Pb2MgI6 [C2/m]; SCAN+rVV10 (remark: doubtful: it includes the strain energy of another functional's geometry); energy of formation -1.06 eV/atom
SnZr8, (110) thin film, parent-cubic {100} orientation, thickness of about 14 Å, with replacement of the outermost zirconium by titanium; r2SCAN meta-GGA (remark: doubtful); work function 3.73 eV
1T-niobium ditelluride, free-standing 2D crystal, 1 layer thick; r²SCAN+D3(BJ); cleavage energy 0.48 J/m2
Cu8Au2Si (100) surface [C2/m], film thickness 12.7 Å; DFT (PBEsol); work function 4.76 eV
CrCu2S4 [I-42m], free-standing 2D crystal, 3-layer slab; HSE06 hybrid DFT; electron affinity 4.80 eV
Ca8As5Se [I-4], Si substituting for As (site 1 of 2), 1 in 10; SG4; substitution energy 2.21 eV
NiPdPt3Fe5 [P4mm]; SevenNet-l3i5 (machine-learned potential) (remark: without LO-TO splitting); top optical phonon 334 cm-1
Mg2BaSi2 [I4/mmm], Al(Mg), substituted fraction x = 1/10; OFR2 (remark: doubtful: it includes the strain energy of another functional's geometry); substitution energy 0.27 eV
copper(I) tetracyanoborate [P-43m], Au(B), substituted fraction x = 1/4; HSE06 hybrid DFT; computed widest gap near the Fermi level 2.889 eV; computed gap between filled and empty levels 2.889 eV
Pb4GeTe5 [I4], (110) surface, 7.1 Å film; HSE06 hybrid DFT; ionization energy 4.92 eV
InIr2Hf (100) surface [I4/mmm], film thickness 8.6 Å; HSE06 hybrid DFT; work function 4.25 eV
ZrAg4, (001) film, about 14 Å thick ({110} on the underlying cubic axes), with Cu for the outermost Ag; HSE12+SOC (remark: doubtful); work function 3.63 eV
LaVO3 [Pnma]; r2SCAN meta-GGA (remark: not the ground state); density of states within about 0.4 eV of the Fermi level 0.241 states/eV per atom; spin polarisation near the Fermi level 99.89 %; largest spin moment on one atom 1.591 μB; vs lab value: ordered moment 1.3 μB (distorted perovskite, for V, neutron scattering)
ordered Ta2W2.5Mo0.5 [P4/mmm], Hf(Ta) (site 1 of 2), substituted fraction x = 1/16; rev-vdW-DF2; density of states within about 0.4 eV of the Fermi level 0.632 states/eV per atom
RuOs3Ti4Hf8 [I4/mmm]; SevenNet-l3i5 (machine-learned potential); volume 18.4 Å³/atom
CrInFBr2 [P4/mmm], neutral In(Cr), simulation box of 30 atoms; HSE06 hybrid DFT; net spin moment of the cell 19.51 μB; largest spin moment on one atom 3.219 μB